Computed values

Task: estimate the SevenNet-0+D3(BJ) (machine-learned potential) result for Cu2CdSnO4 [C2/m, #12].
Answer: atomic volume 14.1 Å³/atom

Task: estimate the MACE-MPA-0 (machine-learned potential) result for Na2LiNbO4 [P-6m2, #187].
Answer: atomic volume 12.9 Å³/atom

Task: estimate the GGA-PBEsol result for Ru2Co2PdSi10 [R3m].
Answer: atomic volume 14.0 Å³/atom

Task: estimate the LDA result for Ti2Ru4PtAl3 [R3m] (-3% uniaxial strain along [0001]).
Answer: atomic volume 13.3 Å³/atom

Q: What does PET-OMAD-S (machine-learned potential) give for La2NiZnO6 [R-3, #148]?
A: The atomic volume is 11.6 Å³/atom.

Q: What does rev-vdW-DF2 give for WMoS2Te2 [P3m1] (at 2 GPa)?
A: The atomic volume is 20.6 Å³/atom.

Task: estimate the GGA-PBE result for SrSnBi2 [I4/mmm] (+1.6% uniaxial strain along [110]).
Answer: atomic volume 32.2 Å³/atom

Task: estimate the SevenNet-0 (machine-learned potential) result for HfZrIr6B [P4mm, #99].
Answer: atomic volume 15.0 Å³/atom

In the lab, unstrained Sb (R-3m) shows a volume of 29.96 Å³/atom (4 K, diffraction).
Task: estimate the CHGNet 0.3.0 (machine-learned potential) result for A7 Sb (-2% biaxial strain parallel to (0001)).
Answer: atomic volume 30.1 Å³/atom

Task: estimate the GGA-PBEsol result for Zr4CoAg [I422, #97].
Answer: atomic volume 19.1 Å³/atom

Experimentally, AgInO2 (R-3m) has a volume of 14.63 Å³/atom (diffraction).
Task: estimate the SevenNet-0 (machine-learned potential) result for 2H delafossite AgInO2.
Answer: atomic volume 15.4 Å³/atom

Q: What does LDA give for Ge2Bi2Te5 [R3m, #160]?
A: The atomic volume is 30.3 Å³/atom.

Experimentally, unstrained HfSiO4 (I41/amd) has a volume of 10.73 Å³/atom (diffraction).
Task: estimate the PET-MAD-S 1.6 (machine-learned potential) result for HfSiO4 [Cmmm] (+1.2% biaxial strain in the (001) plane).
Answer: atomic volume 10.3 Å³/atom

Q: What does r²SCAN give for ThAu [Cmcm, #63] (-3% biaxial strain parallel to (001))?
A: The atomic volume is 25.5 Å³/atom.

Q: What does GGA-PBE give for In4Ga3PAs6 [R3m] (-0.5% uniaxial strain along [0001])?
A: The atomic volume is 26.6 Å³/atom.

In the lab, unstrained AgCl (Fm-3m) shows a volume of 21.33 Å³/atom (diffraction).
Q: What does GGA-PBE give for NaCl-type AgCl (+1.5% biaxial strain parallel to (110))?
A: The atomic volume is 22.2 Å³/atom.